1. gadolinium rhodium boride (GdRh<sub>3</sub>B<sub>2</sub>) (#191): DFT (PBE) maximum atomic magnetic moment μ<sub>max</sub> 6.98 μB, saturation magnetic polarisation J<sub>s</sub> 1.02 T, absolute value of the spin polarization at E<sub>F</sub> 6 %, energy gain of the FM state over the most stable alternative spin configuration 4 meV per magnetic atom [experimental value: saturation moment per atom = 1.283 μB]
2. Rb₂US₄ (I4/mmm): HSE06 hybrid DFT computed band-gap energy 1.38 eV
3. YBH<sub>4</sub>Br<sub>2</sub> (#23): r²SCAN+rVV10 cell volume per atom 16.6 A^3/atom
4. sodium zinc gold telluride (Na<sub>2</sub>ZnAu<sub>2</sub>Te<sub>3</sub>) (#186): r2SCAN meta-GGA bulk elastic modulus 34 GPa
5. SiPH<sub>6</sub>I (#8): HSE06 hybrid DFT computed band-gap energy 5.36 eV
6. lithium manganese chromium sulfide (Li<sub>3</sub>Mn<sub>2</sub>Cr<sub>3</sub>S<sub>8</sub>) (#164): r²SCAN+rVV10 maximum atomic magnetic moment μ<sub>max</sub> 4.26 μB, saturation magnetic polarisation J<sub>s</sub> 0.42 T, energy gain of the FM state over the most stable alternative spin configuration -73 meV per magnetic atom
7. strontium cobalt osmium oxide (Sr<sub>2</sub>CoOsO<sub>6</sub>) (#2): r2SCAN meta-GGA formation energy from the elements -2.09 eV per atom
8. InSeBr (#160): DFT (PBE) computed band-gap energy 1.74 eV
9. NaBC<sub>5</sub> (#44): r2SCAN meta-GGA formation energy from the elements -0.12 eV per atom
10. strontium calcium nitride (Sr<sub>2</sub>Ca<sub>3</sub>N<sub>6</sub>) (#12), without spin polarization: r2SCAN meta-GGA cell volume per atom 16.1 A^3/atom
11. BiCmCl<sub>6</sub> (#147): r²SCAN+D4 (remark: the magnetic order is undecided) maximum atomic magnetic moment μ<sub>max</sub> 6.77 μB, saturation magnetic polarisation J<sub>s</sub> 0.41 T, energy gain of the FM state over the most stable alternative spin configuration 0.0 meV per magnetic atom
12. cubic EuF<sub>2</sub>: r²SCAN+rVV10 (remark: the magnetic order is undecided) net magnetization 2.33 Bohr magnetons per atom
13. LiZrFe₄Co₆ (P4/mmm): DFT (PBE) maximum atomic magnetic moment μ<sub>max</sub> 2.81 μB, saturation magnetic polarisation J<sub>s</sub> 1.50 T, absolute value of the spin polarization at E<sub>F</sub> 52 %, energy gain of the FM state over the most stable alternative spin configuration 110 meV per magnetic atom
14. mercury selenide (HgSe) (#79): HSE06 hybrid DFT computed band-gap energy 2.49 eV [experimental value: HgSe (F-43m): band gap = 0.0 eV (zero-gap material)]
15. SrCeGa<sub>4</sub> intermetallic (#191): r2SCAN meta-GGA cell volume per atom 24.2 A^3/atom
16. vanadium cobalt boride (VCoB<sub>2</sub>) (#62): r2SCAN meta-GGA bulk elastic modulus 287 GPa
17. GdAu (Pmma): r2SCAN meta-GGA modulus of rigidity (G) 16 GPa, Young's modulus of elasticity 45 GPa
18. CaBi<sub>2</sub> intermetallic (#63): r2SCAN meta-GGA (remark: metallic, and in good metals electrons carry most of the heat) PBEsol Wiedemann-Franz electronic thermal conductivity κ<sub>el</sub> at room temperature 29.00 W m-1 K-1, average sound velocity v<sub>m</sub> 1.61 km s⁻¹, maximum speed of sound in any direction 3.15 km s⁻¹, lowest elastic wave velocity along any direction 1.14 km s⁻¹, Z<sub>ac</sub> (polycrystalline) 22.4 MRayl, Cahill minimum thermal conductivity κ<sub>min</sub> at room temperature 0.31 W m-1 K-1
19. sodium calcium yttrium fluoride (NaCaYF<sub>6</sub>) (#174): r2SCAN meta-GGA calculated density 4.07 g/cm^3, formation energy with respect to competing phases 7 meV/atom, atomization energy per atom 5.48 eV per atom
20. calcium vanadium arsenide (CaV<sub>2</sub>As<sub>2</sub>) (#139): r2SCAN meta-GGA net magnetization 0.00 Bohr magnetons per atom
21. LaCN<sub>2</sub>F (#11): r2SCAN meta-GGA calculated density 4.88 g/cm^3, atomization energy per atom 6.29 eV per atom
22. lead bismuth iron selenide (PbBiFeSe<sub>4</sub>) (#44): r2SCAN meta-GGA calculated density 6.90 g/cm^3, atomization energy per atom 3.25 eV per atom
23. Y2O2Te (I4/mmm): DFT (PBE) cell volume per atom 19.4 A^3/atom
24. magnesium zirconium selenide (MgZrSe<sub>2</sub>) (#194): r2SCAN meta-GGA calculated density 5.60 g/cm^3, formation energy with respect to competing phases 82 meV/atom, atomization energy per atom 4.55 eV per atom
25. patronite VS<sub>4</sub> (#15): r²SCAN+rVV10 maximum atomic magnetic moment μ<sub>max</sub> 0.96 μB, saturation magnetic polarisation J<sub>s</sub> 0.00 T, energy gain of the FM state over the most stable alternative spin configuration -117 meV per magnetic atom
26. BiAu3S3 (P63): r²SCAN+D4 formation energy from the elements -0.02 eV per atom
27. HgIn2SeS3 (P21/m): r²SCAN+rVV10 net magnetization 0.00 Bohr magnetons per atom
28. rubidium europium tantalum oxide (RbEuTa<sub>2</sub>O<sub>7</sub>) (#123): the free ion's multiplets effective magnetic moment of the free f ion at room temperature 3.1 μB
29. TiCuGa intermetallic (#194): r2SCAN meta-GGA cell volume per atom 14.3 A^3/atom
30. KLaTi2O6 (I-42m): r²SCAN+rVV10 calculated density 5.21 g/cm^3, formation energy with respect to competing phases 42 meV/atom, atomization energy per atom 6.59 eV per atom
31. hafnium nickel silicide (HfNi<sub>6</sub>Si) (#123): r2SCAN meta-GGA calculated density 10.09 g/cm^3, formation energy with respect to competing phases 22 meV/atom, atomization energy per atom 5.31 eV per atom, density of states at the Fermi level 0.29 per eV per atom
32. HgAu2O4 (I41/a): r²SCAN+D4 calculated density 11.93 g/cm^3, formation energy with respect to competing phases -80 meV/atom